Computed values

With RPA@r2SCAN, we obtain for orthorhombic Ti$_2$SiGe (Cmmm) an E$_{form}$ of -0.43 eV per atom.

Calculations on cubic Mg$_2$NiZn (Fm$\bar{3}$m) with optPBE-vdW yield an E$_{form}$ of -0.15 eV per atom.

Calculations on La6As2SbBi3 (C2/m) with PBEsol yield an E$_{form}$ of -1.23 eV per atom.

Calculations on monoclinic TlMgGaI$_2$Br$_4$ (C2) with MS2 (remark: doubtful: it includes the strain energy of another functional's geometry) yield an E$_{form}$ of -1.01 eV per atom.

Calculations on B31 NiSi with r2SCAN yield an E$_{form}$ of -0.48 eV per atom. In the lab, it shows a formation enthalpy of -86.3 kJ/mol.

Calculations on Cu2ZnHfSe4 (I-42m) with vdW-DF3-opt1 (remark: doubtful: it includes the strain energy of another functional's geometry) yield an E$_{form}$ of -0.57 eV per atom.

With SevenNet-0 (machine-learned potential), we obtain for tetragonal Ga$_4$GeAs$_2$Se (I$\bar{4}$2m) an E$_{form}$ of -0.31 eV per atom.

With r2SCAN+rVV10, we obtain for D022 VNi3 (I4/mmm) an E$_{form}$ of -0.23 eV per atom.

With PET-OMat-S (machine-learned potential), we obtain for SrPdRhGe2 (I-4m2) an E$_{form}$ of -0.71 eV per atom.

With PBEsol, we obtain for hexagonal YAuSn (P6$_3$mc) an E$_{form}$ of -0.90 eV per atom.

With SCAN+rVV10, we obtain for tetragonal KMgP (P4/nmm) an E$_{form}$ of -0.81 eV per atom.

With r2SCAN, we obtain for trigonal BaCa$_3$Al$_8$ (P3m1) an E$_{form}$ of -0.29 eV per atom.

Calculations on SrCd2H6 (P-31m) with SCAN+rVV10 yield an E$_{form}$ of -0.01 eV per atom.

With r2SCAN, we obtain for Zr4PdHg (P4/mmm) an E$_{form}$ of -0.36 eV per atom.

With BLYP, we obtain for PdAuCuIn (Pmmm) an E$_{form}$ of -0.16 eV per atom.

With r2SCAN+rVV10, we obtain for monoclinic Zr$_3$S$_4$Se$_2$ (C2/m) (remark: doubtful: it includes the strain energy of another functional's geometry) an E$_{form}$ of -1.76 eV per atom.

Calculations on triclinic Ca$_4$RuN$_4$ (P$\bar{1}$) with r2SCAN yield an E$_{form}$ of -0.78 eV per atom.

With r2SCAN, we obtain for rhombohedral In$_2$Ga$_3$P$_5$ (R3m) an E$_{form}$ of -0.43 eV per atom.

With PBEsol, we obtain for hexagonal Nb$_4$AuSiC$_2$ (P$\bar{6}$m2) an E$_{form}$ of -0.55 eV per atom.

Calculations on Au4Li (I4/mmm) with PET-OMat-S (machine-learned potential) yield an E$_{form}$ of -0.23 eV per atom.

Calculations on orthorhombic Sn$_2$PbSiO$_8$ (Imm2) with PBEsol yield an E$_{form}$ of -1.68 eV per atom.

With PET-OMat-S (machine-learned potential), we obtain for trigonal Hg$_2$Cd$_4$SeTe$_5$ (P3m1) an E$_{form}$ of -0.37 eV per atom.

With PBEsol, we obtain for Sc3SbGa4O12 (P2) an E$_{form}$ of -2.41 eV per atom.

Calculations on tetragonal Y$_2$Al (I4/mcm) with PBEsol yield an E$_{form}$ of -0.22 eV per atom.

With HSE06, we obtain for CrSn2 (I4/mmm) an E$_{form}$ of 0.77 eV per atom.

Calculations on tetragonal Sr$_3$ZnN$_2$O (P4/mmm) with PBEsol yield an E$_{form}$ of -1.28 eV per atom.

Calculations on Zn3Ga5 (R-3m) with r2SCAN yield an E$_{form}$ of 0.10 eV per atom.

With r2SCAN, we obtain for rhombohedral Cd$_3$MgSe$_4$ (R3m) an E$_{form}$ of -0.94 eV per atom.

Calculations on RhPt2Zn (P4/mmm) with optB88-vdW yield an E$_{form}$ of -0.34 eV per atom.

Calculations on orthorhombic Ag$_4$Zn$_2$InGa (Cmmm) with LDA (remark: doubtful: it includes the strain energy of another functional's geometry) yield an E$_{form}$ of 0.02 eV per atom.

Calculations on orthorhombic Cs$_2$Sn$_2$Br$_2$Cl$_3$I (Amm2) with HSE06 yield an E$_{form}$ of -1.39 eV per atom.

Calculations on trigonal CsLiCdS$_2$ (P3m1) with PET-MAD-S 1.6 (machine-learned potential) yield an E$_{form}$ of -1.24 eV per atom.